First-principles data

Ag3Sb in Pmm2, +2% biaxial strain in the (100) plane by r²SCAN → volume 20.0 Å^3/atom; vs observed: unstrained Ag3Sb (Pmm2): volume 18.69 Å³/atom (diffraction)
cubic GaSb, +2% equibiaxial strain in (001) by GGA-PBEsol → mass density 5.456 g/cc, average nearest-neighbor distance ⟨dNN⟩ 2.666 Å, shortest Sb nearest-neighbour distance 2.666 Å, longest Sb bond length in the first coordination shell 2.666 Å, (001) out-of-plane strain -1.832 %; vs observed: unstrained GaSb (F-43m): density 5.619 g/cm³ (single crystal, 293 K)
NbSSe, sheet, uniaxial strain of -0.75% in the sheet plane, transverse to the shortest primitive vector by RPBE+SOC → DOS near EF (about ±0.2 eV) 0.919 states/eV per atom
InScO3 in R32, no. 155 by GGA-PBE → volume 12.6 Å^3/atom
MnFe2Al in I4/mmm, no. 139, +2% biaxial strain in (100), no Poisson relaxation by GGA-PBEsol → average nearest-neighbor distance ⟨dNN⟩ 2.438 Å, shortest Mn nearest-neighbour distance 2.437 Å, longest Mn bond length in the first coordination shell 2.474 Å
SiGe in P6_3/mmc, no. 194 by PET-MAD-S 1.6 (machine-learned potential) → volume 17.7 Å^3/atom
HfZrO4 in R-3m, no. 166 by GGA-PBE → computed energy band gap 3.36 eV
WSSe in P3m1, no. 156, uniaxially strained by -0.75% along [11-20] by GFN1-xTB (tight binding) → electron band mass 0.58 mₑ
TaNbRu2Co2 in Imm2, no. 44, uniaxially strained by -0.5% along [010] by MACE-MPA-0 (machine-learned potential) → total energy per atom referenced to zero strain 0.270 meV atom⁻¹, uniaxial stress (+ tensile, − compressive) -1.162 GPa
Rb6AuCuO2 in P-6m2, no. 187, +2.4% equibiaxial strain in (0001) by PET-MAD-S 1.6 (machine-learned potential) → total energy per atom referenced to zero strain 2.481 meV atom⁻¹, mean in-plane normal stress in the tension-positive convention 0.447 GPa
SiTi in I-4m2, no. 119, in the unit cell of SiGa by GGA-PBEsol (remark: doubtful) → average nearest-neighbor distance ⟨dNN⟩ 2.569 Å
LiCaHgAl in F-43m, no. 216 by revTPSS → DOS near EF (about ±0.2 eV) 0.190 states/eV per atom, mean magnitude of the group velocity on the Fermi surface 5.199 10⁵ m/s